- rhombohedral Sr₄P₂HBr (space group R3̄m, no. 166): r2SCAN meta-GGA calculated smallest direct gap 1.984 eV
- MgHgS2 (space group Pmc21): DFT (PBEsol) calculated smallest direct gap 1.194 eV
- In3AlP4 (space group R3m): DFT-LDA calculated smallest direct gap 0.823 eV [measured: In3AlP4 (alloy, P63mc): band gap 2.05 eV (nanostructure, 300 K, cathodoluminescence)]
- rhombohedral AcMgGeBr (space group R3̄m, no. 166), at 1.5 GPa: DD-PBE0 calculated smallest direct gap 1.551 eV
- Mg2Cd3S5 (space group R-3m), -2% biaxial strain in the (10-10) plane: r2SCAN+rVV10 calculated smallest direct gap 1.858 eV
- diamond (C), under uniaxial strain of +2.4% in the [111] direction: SCC-DFTB (tight binding) calculated smallest direct gap 6.218 eV [measured: unstrained C (diamond, Fd-3m): smallest direct gap 7.12 eV (onset of direct absorption, natural diamond, optical absorption)]
- trigonal Y₂SSeH₂ (space group P3̄m1, no. 164): HISS+SOC calculated smallest direct gap 3.258 eV
- monoclinic Ga₂CuLiSe₂S₂ (space group C2, no. 5), +2.4% biaxial (010) strain at constant perpendicular cell length: HSE06 hybrid DFT calculated smallest direct gap 2.339 eV, energy relative to the unstrained cell 8.536 meV/atom, mean in-plane stress, positive in tension 2.567 GPa
- ZrSiO4 (space group I-4), on the lattice of TiSiO4: DFT (PBEsol) calculated smallest direct gap 5.127 eV
- triclinic InBr₂Cl (space group P1, no. 1): r2SCAN+D3(BJ) calculated smallest direct gap 3.451 eV
- tetragonal ZnCd₂Se₃ (space group I4̄m2, no. 119): HSE06 hybrid DFT calculated smallest direct gap 1.689 eV [measured: ZnCd2Se3 (alloy, P63mc): band gap 1.99 eV (295 K, photoluminescence)]
- tetragonal La₂SrS₂F₄ (space group I4/mmm, no. 139), (001) biaxial strain, ε = -1%: DFT (PBEsol) calculated smallest direct gap 1.598 eV
- rhombohedral ordered Zn₀.₈Hg₀.₂S₀.₂Te₀.₈ (space group R3m, no. 160): HSE12 calculated smallest direct gap 0.929 eV, hole mass (harmonic mean over directions) 0.279 m_e
- SrAl4S7 (space group C2/c), +2% uniaxial strain along [010], other dimensions held: DFT-LDA calculated smallest direct gap 2.432 eV
- tetragonal SiCl₄ (space group I4̄2m, no. 121), cell parameters taken from SiBr₄: DFT-LDA calculated smallest direct gap 5.594 eV
- orthorhombic ordered Ga₀.₂₅Al₀.₇₅P₀.₇₅Sb₀.₂₅ (space group Pmm2, no. 25): GW (G0W0@r2SCAN) calculated smallest direct gap 1.726 eV
- trigonal Al₅GaP₆ (space group P3m1, no. 156): M06-2X calculated smallest direct gap 5.296 eV
- cubic AuNa₄Cl₃ (space group Pm3̄m, no. 221): AM05 calculated smallest direct gap 3.526 eV
- HfTiRuPtSb2 (space group Cc), +2.4% uniaxial strain along [010]: HSE06 hybrid DFT calculated smallest direct gap 1.597 eV
- wurtzite CdS (space group P6₃mc, no. 186), under uniaxial strain of +1% in the [112̄0] direction: RS-DDH calculated smallest direct gap 2.258 eV [measured: unstrained CdS (hexagonal, P63mc): band gap 2.42 eV]
- rhombohedral PbCaSSe (space group R3m, no. 160): HLE17 calculated smallest direct gap 2.431 eV
- Hf2PtSe3Te3 (space group Cm), -3% uniaxial strain along [010], other dimensions held: r2SCAN+D3(BJ) calculated smallest direct gap 0.414 eV
- orthorhombic HgPb₃STe₃ (space group Amm2, no. 38): TASK calculated smallest direct gap 1.262 eV
- rhombohedral BiLuO₃ (space group R3̄, no. 148), at 2 GPa: PBE0 calculated smallest direct gap 4.324 eV
- monoclinic ordered CdGeAs₀.₅P₁.₅ (space group C2, no. 5), under uniaxial strain of +1% in the [100] direction: SG4 calculated smallest direct gap 0.604 eV
- tetragonal Al₄NP₂As (space group P4̄m2, no. 115), cell parameters taken from Ga₄NP₂As: HSE06 hybrid DFT calculated smallest direct gap 1.597 eV
- tetragonal PbAgSeF (space group P4/nmm, no. 129), (001) biaxial strain, ε = -1.5%: r2SCAN meta-GGA calculated smallest direct gap 1.951 eV
- GaVO4 (space group I-4), at 6 GPa: HSE06 hybrid DFT calculated smallest direct gap 5.019 eV
- tetragonal ordered Hf₀.₅Zr₀.₅GeO₄ (space group I4̄m2, no. 119): MGGAC calculated smallest direct gap 5.483 eV
- tetragonal Be₄KSb₃ (space group P4/mmm, no. 123): HSE06 hybrid DFT calculated smallest direct gap 0.335 eV, hole mass (harmonic mean over directions) 0.171 m_e, shear modulus (Hill average) 15.21 GPa, Young's modulus (Hill average) 40.03 GPa, elastic constant C11 107.1 GPa, elastic constant C12 1.95 GPa
- monoclinic ordered Hg₀.₅Cd₀.₅S (space group Cm, no. 8), cell parameters taken from HgZnS₂: HSE06 hybrid DFT (remark: doubtful: this method may have relaxed the cell to another structure than the given one) calculated smallest direct gap 1.403 eV
- trigonal Sn₂TiBa₃O₉ (space group P3̄m1, no. 164): r2SCAN meta-GGA calculated smallest direct gap 3.546 eV